* VTaGe$_{4}$ [No. 12], at a pressure of 10 GPa: r2SCAN volume 14.5 Å3/atom
* AgF [P63/mmc], +2.4% biaxial strain in the (0001) plane: r2SCAN volume 14.5 Å3/atom; vs lab value: unstrained AgF (Fm-3m): volume 14.89 Å³/atom (diffraction)
* WMnCrAl [No. 216]: HSE06 (remark: doubtful) volume 15.0 Å3/atom
* Sc$_{2}$CoAg [No. 123], at a pressure of 1.5 GPa: HSE06 volume 18.1 Å3/atom
* Hf3ZrSe8 [P2/m]: SevenNet-0+D3(BJ) (machine-learned potential) volume 24.5 Å3/atom
* AlPbP [No. 156]: PBEsol volume 25.3 Å3/atom
* NbMoGe$_{4}$ [No. 12]: r2SCAN volume 15.6 Å3/atom
* V$_{8}$Rh [No. 139]: PBEsol volume 12.9 Å3/atom
* ordered CdS$_{0.25}$Te$_{0.75}$ [No. 38]: LDA volume 30.5 Å3/atom
* BaLaCu$_{2}$Ge$_{2}$ [No. 164]: r2SCAN volume 24.1 Å3/atom
* ordered SnS$_{0.2}$Te$_{0.8}$ [No. 12]: r2SCAN volume 30.6 Å3/atom
* Hf$_{2}$NbRu$_{2}$Cu [No. 99]: BEEF-vdW volume 16.7 Å3/atom
* InGa2 [Fd-3m]: PET-OMAD-S (machine-learned potential) volume 20.8 Å3/atom
* Sc$_{2}$InN$_{3}$ [No. 12]: BEEF-vdW volume 12.1 Å3/atom
* PdSi2 [I4/mcm]: SevenNet-0 (machine-learned potential) volume 14.9 Å3/atom
* ordered MoS$_{0.5}$SeTe$_{0.5}$ [No. 160], +1.2% isotropic strain within the (0001) plane: rVV10 volume 22.0 Å3/atom
* Hg2TiSe2S2 [Fmm2]: PBEsol volume 26.2 Å3/atom
* lithium azide [No. 166]: SCAN+rVV10 volume 10.5 Å3/atom
* TiTaMo6 [Amm2]: r²SCAN+SOC volume 15.8 Å3/atom
* MgCdO2 [R-3m], +1.6% biaxial strain in the (0001) plane: PET-OMAD-S (machine-learned potential) volume 11.4 Å3/atom
* KRbRuO2Cl4 [I-4m2]: PBEsol volume 24.4 Å3/atom
* Sn3GeO8 [Immm]: PBEsol volume 11.5 Å3/atom
* WRuN$_{2}$ [No. 156]: vdW-DF-cx volume 11.2 Å3/atom
* HfZrPtSe$_{3}$STe$_{2}$ [No. 8]: rVV10 volume 25.9 Å3/atom